DFT results

Formula; Symmetry; Case; Theory; Remark; Result; measured
rhombohedral PbCaCl4; R-3m; 1 + 1 superlattice; DFT-PBEsol; -; "one-third of the trace of the high-frequency dielectric tensor 4.028; mean long-wavelength refractive index 2.007; optical birefringence (extraordinary minus ordinary) 0.000"; -
PbFCl-type BaFBr; -; -; DFT-PBEsol; -; "one-third of the trace of the high-frequency dielectric tensor 3.376; mean long-wavelength refractive index 1.837; optical birefringence (extraordinary minus ordinary) -0.024"; refractive index = 1.738 (powder, at 589 nm, in the basal plane, grain immersion in white light)
trigonal YLaO3; P3m1; 1 + 1 superlattice; DFT-PBEsol; -; one-third of the trace of the high-frequency dielectric tensor 4.664; -
trigonal Zn2HgCdS2Se2; P3m1; 1 + 1 superlattice; DFT-PBEsol; doubtful; "one-third of the trace of the high-frequency dielectric tensor 8.394; mean long-wavelength refractive index 2.897"; -
monoclinic InAlPBr; Pm; 2 + 2 superlattice; PBE+D3; -; one-third of the trace of the high-frequency dielectric tensor 11.04; -